Computed values

At the DD-RSH-CAM level, v_O⁰ (site 2 of 4) in Ba2In2O5 (space group #25) (36-atom supercell) (remark: doubtful) shows a calculated widest band gap in the vicinity of the Fermi level of 1.378 eV. Measurements on Ba2In2O5 (Ima2) find an optical gap of 2.94 eV (at an unstated temperature, by diffuse reflectance spectroscopy, on a polycrystal).
At the HISS+SOC level, Ba2Sr4MgIn (space group P4mm) shows a calculated band gap Eg of 0.00 eV.
According to HSE06 hybrid DFT, a (010) slab of Hf2S3 (thickness ≈ 11 Å) has a calculated band gap Eg of 0.00 eV.
At the r2SCANh level, Li2CdGeS4 (space group #42) shows a calculated band gap Eg of 3.40 eV. In the lab, Li2CdGeS4 (Pmn21) shows a band gap of 3.15 eV.
According to r2SCAN+rVV10, In2SiS2Se (space group #2) has a lattice parameter a of 6.388 Å, a lattice parameter b of 6.668 Å, a c-axis length of 8.233 Å, a density of 4.297 g/cm³, a nearest-neighbor distance averaged over all atoms of 2.387 Å and an average interlayer spacing of 5.899 Å.
At the DFT (PBEsol) level, v_Mg⁰ (site 1 of 3) in Mg5NiO6 (space group #12) (36-atom supercell) (remark: doubtful: the cell isn't fully relaxed) shows a net spin magnetisation per cell of 4 Bohr magnetons and a maximum local spin moment of 1.220 Bohr magnetons.
According to r2SCAN+rVV10, TaNbRu4Rh2 (space group #123) has a density of states within about 0.4 eV of the Fermi energy of 0.905 states/eV per atom.
According to HSE06 hybrid DFT, Fe2Co3Pd3 (space group #156) has a calculated band gap Eg of 0.00 eV.